At the r2SCAN+U level, alpha-manganese orthogermanate shows a bulk modulus of 121 GPa. As measured, it has a bulk modulus of 123 GPa (olivine, powder, 300 K, high-pressure synchrotron x-ray diffraction).
According to DFT-HSE06, BAs3O6 (P1) has an average volume per atom of 20.0 Å³ per atom.
At the DFT-r2SCAN level, the (100) surface of Hf2Ru4SnGe (P4/mmm) shows a surface formation energy of 2.19 J/m^2.
According to r2SCAN, harmonic, PdBe (Pnma) has a frequency of the lowest-lying optic mode at the Brillouin-zone centre (r²SCAN, imaginary taken as negative) of 127 1/cm, a highest q = 0 phonon frequency from the analytic part of the r2SCAN dynamical matrix of 573 1/cm, a lowest r2SCAN vibrational frequency among modes that double the unit cell (negative for an imaginary mode) of 80 1/cm, a r2SCAN imaginary soft-mode frequency (most negative value, 0 if none) of 0 1/cm, a phonon cutoff frequency from r2SCAN of 630 1/cm and an average phonon frequency (r2SCAN) of 298 1/cm.
At the DFT-HSE06 level, calcium magnesium oxide (CaMg₁₅O₁₆) (Cmmm, orthorhombic) shows a ρ of 3.58 g/cm³ and a signed distance to the hull of all other phases (positive above) of 32 meV per atom.
At the DFT-r2SCAN level, Sc2NiSb2 (P-4m2) shows a shear modulus G of 48 GPa and a tensile modulus of 122 GPa.
According to DFT-HSE06, a neutral O vacancy in Tl3Y5O12 (R-3) (O-rich) has a formation energy of 2.27 eV.
According to DFT-r2SCAN, zirconium carbide (Zr₉C₈) (P3̄1m, trigonal) has a ρ of 6.44 g/cm³, a signed distance to the hull of all other phases (positive above) of -5 meV per atom, an E_coh per atom of 7.59 eV atom⁻¹ and an electronic density of states at the Fermi level N(EF) of 0.18 per eV per atom.
At the DFT-r2SCAN level, WAlCN (101̄0) (P6₃mc, hexagonal) shows a surface formation energy of 2.86 J/m^2.
At the DFT-r2SCAN level, V2B5 (C2/m) shows a ΔEf of -0.63 eV atom⁻¹.
At the DFT-r2SCAN level, tantalum iron silicide (Ta₄FeSi₃) (I4/mcm, tetragonal) shows a ΔEf of -0.54 eV atom⁻¹.
According to r2SCAN+D4, Sb2Po3 (R-3m) has a ΔEf of -0.04 eV atom⁻¹.
According to r2SCAN+rVV10, rock-salt indium monoselenide has a magnetization M of 0.00 μB/atom.
According to the study of adsorption in HSE06+D4 (starting from r2SCAN's structures), MgTi₄C₂N₃ (101̄10) (R3̄m, rhombohedral) has a H* adsorption energy ΔE_ads (hybrid DFT, HSE06+D4) of -0.61 eV, a Cl* adsorption energy ΔE_ads (hybrid DFT, HSE06+D4) of -1.08 eV and an E_ads(H) − E_ads(Cl) (HSE06+D4) of 0.47 eV.
According to DFT-HSE06, ZnSi5P (P-3m1) has a calculated minimum direct band gap of 1.32 eV.
According to DFT-r2SCAN, the Au-Cd compound Au₂Cd₃ (P3̄m1, trigonal) has a magnetization M of 0.00 μB/atom.